Simulation summary

Crystal  Space group  Case  measured  Functional  Calculated VBM–CBM gap [eV]
LiRhAl2  No. 225  -  -  DFT-HSE06  0.00
TlRbHgTe  No. 216  -  -  DFT-PBEsol  1.21
Ag6In  No. 12  -  -  DFT-HSE06  0.00
brownmillerite Sr2In2O5  -  +2% uniaxial strain along [001]  -  DFT-HSE06  2.35
Ir3Ga2Al  P4/mmm  +0.75% biaxial strain in the (001) plane  -  DFT-r2SCAN  0.00
YSc5AlN7  R3m  -2% uniaxial strain along [1-100]  -  r2SCANh  0.97
Mg4CuAg  P4/mmm  -  -  DFT-HSE06  0.00
Ba3Se2Te  P-3m1  on the lattice of Sr3Se2Te  -  DD-RSH-CAM  2.37
GaTaSe4  P2/c  on the lattice of InTaSe4  -  DFT-HSE06  0.84
Cu2InGaTe4  No. 82  -  Cu2InGaTe4 (alloy, I-42d): band gap = 1.27 eV (film, optical absorption)  DFT-r2SCAN  0.60
Ag4C2S5O  No. 1  -  -  DFT-HSE06  1.47
IrPb  No. 194  -  -  HISS  0.00